First-principles data

Formula, Symmetry, Case, measured, Theory, Remark, Result
W2MoCrC4, Pmm2, -, -, DFT (r2SCAN), -, formation energy from the elements -0.09 eV/atom
NiAs-type CrTe, P63/mmc, "(10-10) surface, 7.0 Å film", -, DFT (LDA), -, total magnetic moment per atom 1.95 Bohr magnetons per atom
LiNCO, Cm, -, -, DFT-PBEsol, -, CBM effective mass 0.70 m_0
InSn3, I4/mmm, -, -, DFT-PBE, -, formation energy from the elements 0.04 eV/atom
TaSi5Ge6, P-4m2, "neutral interstitial Ta (Ta_{i}), 24 atoms/cell", -, DFT-PBEsol, -, electronic density of states near the Fermi level (within about 0.4 eV) 0.372 states/eV per atom
SnSi4C5, Cm, "P substituting for C (site 3 of 5), 1 in 15", -, r2SCAN+rVV10, -, substitution energy 2.46 eV
Ca3BAsO3, P63/mmc, "neutral Ca vacancy (6-fold site), 48-atom cell", -, DFT-PBE, -, net spin magnetic moment per cell 1.999 Bohr magnetons; largest on-site spin moment 0.257 Bohr magnetons
GeBi2Se2Te2(10-11) surface, R-3m, 3.6 Å thick film, -, DFT-PBEsol, -, E_vac − E_VBM 4.49 eV
WC-type TaC, P-6m2, -, TaC (Fm-3m): volume = 11.04 Å³/atom (diffraction), DFT (r2SCAN), -, cell volume per atom 11.5 Å^3/atom
Ge-III(001) surface, -, 7.0 Å thick hydrogen-passivated film, -, DFT (r2SCAN), -, E_vac − E_VBM 5.38 eV
Ga3P2As, I-4m2, "(100) surface, 5.8 Å film", -, DFT (LDA), -, CBM depth below vacuum 5.22 eV
Pt2SSe3, P2/m, "2D sheet, 1-layer", -, DFT-PBEsol, -, E_vac − E_VBM 4.79 eV
NiAu(001) surface, C2/m, 8.6 Å thick film, -, EAM (force field), -, surface energy per unit area 1.32 J m-2
SnHf2SiO8, Pmmm, -, -, hybrid DFT (HSE06), -, calculated largest gap near EF 3.541 eV; calculated electronic gap between occupied and empty levels 3.541 eV
HfTiSe4, P-3m1, -, -, r2SCAN+D3(BJ), "doubtful: the average over energy may be far from the value at the Fermi level itself, and can even change the other way", electronic density of states near the Fermi level (within about 0.4 eV) 0.183 states/eV per atom
NaLiAsPN4, I-4, "neutral Li vacancy (V_{Li}), 32 atoms/cell", -, DFT-PBEsol, -, mean outward NN displacement Δr around the defect 0.081 angstrom; largest atomic shift in the host crystal 0.088 angstrom